Simulation summary

When TlIn2P3 [P3m1] (+3% uniaxial strain along [1-100]) is calculated with PBE+D3(BJ), the volume per atom is 27 Å3/atom.
We ran rev-vdW-DF2 on hexagonal SnHgS2 [P-6m2] and found that its a-axis length is 4.131 angstrom, its unit-cell parameter c is 16.23 angstrom, its ρ_calc is 5.306 g/cm3 and its average nearest-neighbor distance is 2.572 angstrom.
When orthorhombic CaZrSn2Si2 [Imm2] is calculated with GGA-PBE, the formation enthalpy is -0.1 eV per atom.
We ran GFN1-xTB (tight binding) on trigonal SnSi5C6 [P3m1] and found that its volume per atom is 12 Å3/atom.
We ran PET-MAD-S 1.6 (machine-learned potential) on tetragonal NaSb [P4/mmm] and found that its volume per atom is 26 Å3/atom. When NaSb (P21/c) is measured, the volume is 29.80 Å³/atom (diffraction).
When C15 ZrZn2 [Fd-3m] is calculated with GGA-PBEsol, the electronic DOS in a window of about ±0.2 eV centered on the Fermi energy is 1.232 states/eV per atom.
We ran LAK on Co3NiSi8 [Cmmm] (+4.5% uniaxial strain along [100]) and found that its computed VBM–CBM gap is 0.0 eV.
When rhombohedral CoPtCu4 [R-3m] is calculated with MACE-MPA-0 (machine-learned potential), the volume per atom is 16 Å3/atom.
We ran GGA-PBE on a 2D sheet of Sc2SeTe2 (uniaxial strain εyy = +1%, y in-plane and ⊥ shortest lattice vector) and found that its electron affinity is 4.6 eV.
We ran PET-OMat-S (machine-learned potential) on orthorhombic Ga2NAs [Pmn2_1] and found that its formation enthalpy is -0.2 eV per atom.
We ran r²SCAN on orthorhombic Lu4PdGe8 [Pmm2] (at 2.5 GPa) and found that its electronic DOS in a window of about ±0.4 eV centered on the Fermi energy is 0.311 states/eV per atom.
We ran LDA on hexagonal AlBAs2 [P-6m2] and found that its volume per atom is 21 Å3/atom.
We ran GGA-PBE on hexagonal WMoRu6 [P-6m2] and found that its ρ_calc is 12.89 g/cm3, its average nearest-neighbor distance is 2.696 angstrom, its a-axis length is 5.499 angstrom, its unit-cell parameter c is 4.361 angstrom and its mean distance d_avg of the 12 nearest atoms from the Ru site is 2.723 angstrom.
We ran GGA-PBE on Ni6GeSi [P4/mmm] (-1% uniaxial strain along [001]) (remark: doubtful) and found that its electronic DOS in a window of about ±0.2 eV centered on the Fermi energy is 0.487 states/eV per atom.
When Ni3B [Pnma] is calculated with SCAN, the computed VBM–CBM gap is 0.0 eV. Experiment gives it a band gap of 0 eV (a metal, no gap).
We ran GGA-PBE on trigonal InGaAlP3 [P3m1] and found that its volume per atom is 23 Å3/atom.
We ran GGA-PBEsol on orthorhombic HfTaSi4 [Amm2] and found that its computed VBM–CBM gap is 0.0 eV.
We ran GGA-PBE on Cu3Au-type TaIr3 and found that its lowest ω_opt(Γ) (< 0 if imaginary) is 121.5 1/cm.
When BaMg2Bi2 [P-3m1] is calculated with LDA, the c33 is 65.74 GPa, the c44 is 28.79 GPa, the νH is 0.243, the speed of sound (longitudinal, polycrystalline) is 3.442 km s⁻¹, the transverse sound velocity vt of the polycrystalline aggregate is 2.005 km s⁻¹ and the Debye temperature (elastic) is 207.3 K.
When trigonal BeZnSeTe [P3m1] ((0001) biaxial strain, ε = -3%) is calculated with GGA-PBEsol, the lattice strain perpendicular to the (0001) planes is 1.478 %.
We ran LAK on InAlPSb [Pmm2] (+4.5% shear strain between [010] and [100]) and found that its computed VBM–CBM gap is 0.7 eV.
When orthorhombic RhCu3 [Cmmm] (biaxially strained by +1.5% in the (001) plane, cell otherwise fixed) is calculated with GGA-PBE (remark: without LO-TO splitting), the highest Γ-point phonon frequency is 232 1/cm.
We ran PET-OMat-S (machine-learned potential) on L10 AlMn and found that its GH is 90.98 GPa, its Young's modulus (Voigt–Reuss–Hill average) is 224.2 GPa, its c11 is 299.5 GPa, its c12 is 49.73 GPa, its c13 is 92.12 GPa and its c33 is 197.4 GPa.
When tetragonal La2TiFeO6 [P4/mmm] is calculated with GGA-PBE, the volume per atom is 12 Å3/atom.